| Crystal | Symmetry | System | Theory | Remark | Result | lab value |
|---|---|---|---|---|---|---|
| PtCo$_2$W | No. 119 | spins ferromagnetic | DFT (r2SCAN) | - | average DOS within approximately ±0.4 eV of the Fermi level 0.635 states/eV per atom; spin polarization near the Fermi level -10.74 %; highest spin moment of any atom 1.566 Bohr magnetons | - |
| InN (indium nitride) | - | +4.5% shear strain between [11-20] and [1-100] | GFN1-xTB (tight binding) | - | strain energy 3.385 meV atom⁻¹; shearing stress 1.380 GPa | - |
| TlGaFe$_6$ | No. 123 | -1.5% biaxial strain in the (001) plane | DFT (r2SCAN) | - | net magnetization 1.89 μB/atom | - |
| Pd$_7$Nb$_6$ | No. 166 | - | DFT (r2SCAN) | - | density ρ 10.16 g/cm³; mean nearest-neighbor separation 2.660 Å; lattice constant a 5.189 Å; unit-cell edge length c 27.39 Å; mean radius of the first coordination shell around the palladium site 2.788 Å | - |
| β-indium monoselenide | - | at 0.5 GPa | r2SCAN+D3(BJ) | without LO-TO splitting | ω$_{max}$(Γ) 231 cm⁻¹ | InSe (P63/mmc) at ambient pressure: highest zone-centre phonon 227 cm⁻¹ (micro-Raman at room temperature) |
| CsGeTaS$_5$ | No. 2 | at 1 GPa | DFT (r2SCAN) | doubtful | electron effective mass 0.49 mₑ | - |
| BeZnSnGeP4 | Aem2 | - | DFT (PBEsol) | doubtful: it relaxed to a cell whose proportions differ from the given one's by over 8% | calculated energy gap 0.44 eV | - |
| InGaSSe | R3m | +1.6% biaxial strain in the (0001) plane | r2SCAN+D3(BJ) | - | volume per atom 25.9 A^3/atom | - |
| BiIn$_3$Au$_2$Co$_{10}$ | No. 47 | - | MACE-MPA-0 (machine-learned potential) | - | lowest zone-center optical phonon frequency (negative if imaginary) -62.43 cm⁻¹ | - |
| Bi$_2$Sn$_3$Se$_6$ | No. 162 | - | DFT (r2SCAN) | doubtful: the cell's symmetry or starting geometry may have kept it from a lower structure | average DOS within approximately ±0.4 eV of the Fermi level 0.099 states/eV per atom | - |
| CoRh$_2$ScB | No. 123 | - | PET-OMat-S (machine-learned potential) | without LO-TO splitting | ω$_{max}$(Γ) 599 cm⁻¹ | - |
| ZrGeSi4N8 | I-4 | - | BEEF-vdW | doubtful: the cell is unstable against strain in DFT | stiffness matrix element C11 235.6 GPa; stiffness matrix element C12 257.6 GPa; stiffness matrix element C13 164.1 GPa; stiffness matrix element C33 208.6 GPa; stiffness matrix element C44 120.3 GPa | - |
| CO$_2$ (carbon dioxide) | No. 62 | at 3 GPa | rVV10 | - | volume per atom 11.9 A^3/atom | CO2 (Pa-3) at ambient pressure: volume 14.82 Å³/atom (150 K, diffraction) |
| AgSrO$_2$ | No. 123 | - | DFT (PBEsol) | - | formation energy -1.58 eV per atom | - |
| AgNiBr$_6$ | No. 12 | on the lattice of PdAgBr6 | PBEsol+DMFT | - | largest long-lived d-shell local moment in the paramagnetic state 0.304 Bohr magnetons; largest unscreened (instantaneous) d-shell local moment 1.038 Bohr magnetons; quasiparticle mass enhancement 1.215 | - |
| AuNb | No. 123 | +2% biaxial strain in the (001) plane | DFT (r2SCAN) | - | strain perpendicular to the (001) plane -2.131 % | - |
| Fe$_3$GeO$_4$ | No. 121 | at 1.5 GPa | DFT (PBEsol) | not the ground state | volume per atom 12.4 A^3/atom | - |
| BaSi$_2$ (barium disilicide) | No. 212 | +1.5% biaxial strain in the (001) plane | SevenNet-0 (machine-learned potential) | without LO-TO splitting | ω$_{max}$(Γ) 268 cm⁻¹ | BaSi2 (orthorhombic, Pnma): highest zone-centre phonon 486 cm⁻¹ (film, Raman microscopy) |
| AlInNb$_4$C$_2$ | No. 187 | - | DFT (r2SCAN) | - | average DOS within approximately ±0.2 eV of the Fermi level 0.420 states/eV per atom | - |
| Cu2Mo2O7 | P-1 | - | PBE0-1/3 | without LO-TO splitting | ω$_{max}$(Γ) 1018 cm⁻¹ | - |
| C16H8F6O6S2 | P-1 | at 1.5 GPa | r2SCAN+D4 | - | volume per atom 10.2 A^3/atom | C16H8F6O6S2 (P-1) at ambient pressure: volume 11.34 Å³/atom (100 K, diffraction) |
| NbTaV$_2$O$_8$ | No. 35 | spins ferromagnetic | DFT (PBEsol) | - | formation energy -2.66 eV per atom | - |
| chalcopyrite copper aluminum disulfide | No. 122 | - | hybrid DFT (HSE06) | - | calculated energy gap 3.19 eV | band gap 3.5 eV (chalcopyrite, 298 K) |
| WMo3S7Te | P3m1 | - | r2SCAN+D3(BJ) | - | calculated energy gap 0.40 eV | - |
| Ga$_2$Ni$_2$Se$_5$ | No. 164 | - | rVV10 | - | formation energy -0.36 eV per atom | - |
| Sc$_2$KRbS$_4$ | No. 187 | - | DFT (LDA) | - | calculated minimum direct band gap 2.401 eV | - |
| CdZnRu$_4$Y$_6$ | No. 123 | at 3 GPa | DFT (r2SCAN) | - | volume per atom 20.5 A^3/atom | - |
| K$_4$CdCl$_6$ (potassium hexachlorocadmate) | No. 167 | -3% biaxial strain in the (0001) plane | MACE-MPA-0 (machine-learned potential) | - | strain energy 5.887 meV atom⁻¹; avg. in-plane stress (+ = tension) -1.077 GPa | - |
| C$_7$H$_4$NiO$_2$S$_7$ | No. 15 | at 1 GPa | rVV10 | - | volume per atom 14.1 A^3/atom | C7H4NiO2S7 (C2/c) at ambient pressure: volume 15.38 Å³/atom (diffraction) |
| InPd$_4$Au | No. 65 | - | hybrid DFT (HSE06) | doubtful: it relaxed to a cell whose proportions differ from the given one's by over 8% | elastic Debye temperature θ$_D$ 228.0 K | - |
| ZrCr$_4$Se$_8$ | No. 164 | +1.5% biaxial strain in the (0001) plane | hybrid DFT (HSE06) | - | net magnetization 0.91 μB/atom | - |
| Cu$_3$Au$_5$ | No. 107 | - | HSE03 | - | volume per atom 15.6 A^3/atom | - |